{"compound": "tetragonal Pb5Se4Te", "space_group": "#139", "method": "HSEsol", "calculated lowest direct band-gap energy E_dir [eV]": 0.577}
{"compound": "trigonal SiSb4Se7", "space_group": "#164", "method": "GW (G0W0@HSE06)", "remark": "doubtful", "calculated lowest direct band-gap energy E_dir [eV]": 0.326}
{"compound": "cubic GaIrTiBe", "space_group": "#216", "method": "r2SCAN", "calculated lowest direct band-gap energy E_dir [eV]": 0.973}
{"compound": "monoclinic C8H4Cl2N2", "space_group": "#15", "system": "at a pressure of 4 GPa", "method": "HSE06+D3(BJ)", "calculated lowest direct band-gap energy E_dir [eV]": 3.264}
{"compound": "Sn2As2Te5", "space_group": "P-3m1", "system": "-1% biaxial strain in the (0001) plane", "method": "HSE06", "remark": "doubtful", "calculated lowest direct band-gap energy E_dir [eV]": 0.318}
{"compound": "triclinic CH8N4O4Te", "space_group": "#2", "system": "(100)-plane biaxial strain: -2%", "method": "r2SCAN+rVV10", "calculated lowest direct band-gap energy E_dir [eV]": 3.410}
{"compound": "Zn5HgO6", "space_group": "C2/m", "method": "HSE06", "calculated lowest direct band-gap energy E_dir [eV]": 1.235}
{"compound": "hexagonal GaInO3", "space_group": "#169", "system": "-3% [0001] uniaxial strain", "method": "HSEsol", "calculated lowest direct band-gap energy E_dir [eV]": 3.561, "experiment": "unstrained GaInO3 (β-Ga2O3 type, C2/m): band gap = 3.3 eV (approximate)"}
{"compound": "BaAlBO3F2", "space_group": "P63/m", "system": "at 8 GPa", "method": "PBEsol", "calculated lowest direct band-gap energy E_dir [eV]": 7.032, "experiment": "BaAlBO3F2 (P-62c) at ambient pressure: optical gap = 7.52 eV (UV absorption edge)"}
{"compound": "rhombohedral bismuth oxyfluoride", "space_group": "#166", "method": "DD-RSH-CAM", "calculated lowest direct band-gap energy E_dir [eV]": 5.354, "experiment": "BiOF (P4/nmm): band gap = 3.4 eV"}
{"compound": "orthorhombic AgK7O4", "space_group": "#44", "method": "r2SCAN+rVV10", "calculated lowest direct band-gap energy E_dir [eV]": 0.721}
{"compound": "rhombohedral Zn3Cd2Se3Te2", "space_group": "#160", "method": "HSE06", "calculated lowest direct band-gap energy E_dir [eV]": 0.859}
{"compound": "triclinic C10H6Cl6N2O2", "space_group": "#2", "method": "optB88-vdW", "calculated lowest direct band-gap energy E_dir [eV]": 2.720}
{"compound": "monoclinic tetrathiafulvalene (C6H4S4)", "system": "(001)-plane biaxial strain: +1.5%", "method": "HSE06+D3(BJ)", "calculated lowest direct band-gap energy E_dir [eV]": 2.281, "reciprocal of the direction-averaged inverse hole effective mass [m_e]": 2.173}
{"compound": "rhombohedral thallium(I) oxide", "space_group": "#166", "method": "SCAN", "calculated lowest direct band-gap energy E_dir [eV]": 0.877}
{"compound": "orthorhombic SbPOCl8", "space_group": "#62", "system": "at a pressure of 1.5 GPa", "method": "HSE06+D3(BJ)", "calculated lowest direct band-gap energy E_dir [eV]": 3.374}
{"compound": "trigonal RhLiSe2", "space_group": "#164", "method": "HSE06", "calculated lowest direct band-gap energy E_dir [eV]": 1.633}
{"compound": "HfZrSnSe6", "space_group": "P312", "method": "PBEsol0", "calculated lowest direct band-gap energy E_dir [eV]": 1.489}
{"compound": "triclinic C7H3ClN2O2", "space_group": "#2", "system": "at a pressure of 3 GPa", "method": "HSE06+D3(BJ)", "calculated lowest direct band-gap energy E_dir [eV]": 3.775}
{"compound": "rhombohedral KClF6", "space_group": "#166", "system": "(11-20)-plane biaxial strain: +0.8%", "method": "vdW-DF3-opt1", "calculated lowest direct band-gap energy E_dir [eV]": 3.477}
{"compound": "AuInGeSe2S2", "space_group": "C2", "system": "+1.6% uniaxial strain along [100], other dimensions held", "method": "BLYP", "calculated lowest direct band-gap energy E_dir [eV]": 0.750}
{"compound": "orthorhombic In5P3Sb2", "space_group": "#44", "system": "(001)-plane biaxial strain: +4.5%", "method": "HSE06", "calculated lowest direct band-gap energy E_dir [eV]": 0.312}
{"compound": "hexagonal AlGaSe2", "space_group": "#187", "system": "(0001)-plane biaxial strain: -3%", "method": "HSE06+D3", "calculated lowest direct band-gap energy E_dir [eV]": 3.195, "optical transition energy (median) [eV]": 6.197, "energy difference ΔE with respect to the unstrained lattice [meV atom⁻¹]": 18.01, "average in-plane normal stress (+ tensile, − compressive) [GPa]": -3.975}
{"compound": "rhombohedral Pb7SSe5Te", "space_group": "#160", "method": "HSE06", "calculated lowest direct band-gap energy E_dir [eV]": 0.825}
{"compound": "monoclinic MgBaAsO4F", "space_group": "#15", "method": "B3LYP", "calculated lowest direct band-gap energy E_dir [eV]": 6.300}
{"compound": "tetragonal Na2CsAsSe4", "space_group": "#121", "method": "PBEsol", "calculated lowest direct band-gap energy E_dir [eV]": 1.191}
{"compound": "orthorhombic lead metasilicate", "space_group": "#59", "method": "rev-vdW-DF2", "calculated lowest direct band-gap energy E_dir [eV]": 3.065}
{"compound": "tetragonal Cd5SeTe4", "space_group": "#82", "system": "shear strain of +6.75% between the [110] and [001] directions", "method": "PBEsol", "calculated lowest direct band-gap energy E_dir [eV]": 0.413, "experiment": "unstrained Cd5SeTe4 (alloy, F-43m): band gap = 1.43 eV (photoluminescence)"}
{"compound": "orthorhombic Hg3CdSTe3", "space_group": "#25", "system": "lattice parameters set to ZnHg3STe3 values", "method": "HSE12s", "calculated lowest direct band-gap energy E_dir [eV]": 0.400}
{"compound": "rhombohedral tin disulfide", "space_group": "#166", "system": "at a pressure of 4 GPa", "method": "RS-DDH", "remark": "doubtful: the k-mesh, or the interpolation on it, may be too coarse", "calculated lowest direct band-gap energy E_dir [eV]": 2.604, "experiment": "SnS2 (P-3m1) at ambient pressure: smallest direct gap = 2.88 eV (optical measurement)"}
{"compound": "triclinic Mo2TiHfO10", "space_group": "#2", "system": "uniaxial ε_[001] = +2.4%, ε_⊥ = 0", "method": "PBEsol", "calculated lowest direct band-gap energy E_dir [eV]": 2.245}
{"compound": "C12H10Cl2ZnN2O4", "space_group": "P-1", "system": "+3% uniaxial strain along [100]", "method": "HSE06+D3", "calculated lowest direct band-gap energy E_dir [eV]": 4.005, "energy difference ΔE with respect to the unstrained lattice [meV atom⁻¹]": 0.570, "uniaxial stress (+ tensile, − compressive) [GPa]": 0.747}